{"compound": "cotunnite-type CaCl2", "method": "DFT-HSE06", "formation energy [eV per atom]": -2.5, "expt.": "CaCl2 (Pnnm): formation enthalpy -795.7 kJ/mol (298 K, experimental value from the JANAF tables)"}
{"compound": "Mg3Ni20P6", "space_group": "Fm-3m", "method": "DFT-r2SCAN", "root-mean-square band velocity at E_F [10⁵ m/s]": 2.05}
{"compound": "K2(ClF4)(HF2)", "space_group": "C2/m", "method": "DFT-HSE06", "formation energy [eV per atom]": -1.8}
{"compound": "La2ZnO4", "space_group": "I4/mmm", "method": "DFT-r2SCAN", "conduction-band density of states effective mass [m_e]": 0.36, "m*_e along the lightest axis [m_e]": 0.31, "electron effective mass in the heaviest direction [m_e]": 0.53, "CB to CB+1 separation ΔE at the CBM k-point [eV]": 2.97, "hole DOS mass [m_e]": 2.26, "hole effective mass in the lightest direction [m_e]": 0.50}
{"compound": "Pb(SCN)Cl", "space_group": "Pnma", "method": "r²SCAN+rVV10", "formation energy [eV per atom]": -0.4}
{"compound": "KTlWO4", "space_group": "C2/c", "method": "DFT-HSE06", "theoretical minimum vertical gap between the valence and conduction bands [eV]": 5.01, "theoretical E_g (with SOC) [eV]": 4.63}
{"compound": "PtSe2", "space_group": "Fd-3m", "system": "temperature: 300", "method": "Boltzmann equation in PET-MAD, on a structure that the potential relaxed and DFT didn't", "coherence fraction κ_C/κ_L at 300 K (MLIP, BTE) [%]": 1, "4ph share of the total scattering rate of heat-carrying phonons at 300 K (phonon BTE with an ML potential) [%]": 12, "MLIP-BTE mean free path Λ_50 at 50% thermal conductivity accumulation at 300 K [nm]": 188.4}
{"compound": "Nb2BeGe2", "space_group": "P4/mbm", "method": "a learned potential, on a structure that the potential relaxed and DFT didn't", "V_MLIP (MLIP-relaxed geometry, not DFT-relaxed) [Å³/atom]": 15.33, "energy of formation ΔE_f from a machine-learned interatomic potential at the geometry optimized with that potential rather than DFT [eV per atom]": -0.124, "energy relative to competing phases from a machine-learning potential, on a geometry optimized with the potential but not with DFT [meV per atom]": 309}